compound; symmetry; case; lab value; functional; result
BN; P-6m2; neutral N vacancy (site 2 of 2), 36-atom cell; undoped BN (P-6m2): optical gap 6.04 eV (deep-UV cryogenic micro-photoluminescence of the exciton); B3LYP; "calculated largest energy gap near the Fermi level 3.331 eV; calculated energy gap between occupied and unoccupied states 1.234 eV; total magnetic moment per cell 1 μ_B; highest spin magnetic moment among all atomic sites 0.102 μ_B"
Ga5AlN6; P3m1; Pb_Ga (site 5 of 5), 1 in every 20 substituted; -; r²SCAN; "calculated largest energy gap near the Fermi level 1.618 eV; calculated energy gap between occupied and unoccupied states 0.000 eV"